compound & symmetry & case & functional & volume [Å³/atom] & observed \\
\hline
C & R-3m & -2% biaxial strain in the (0001) plane & LDA & 8 & unstrained C (Fd-3m): volume 5.67 Å³/atom (diffraction) \\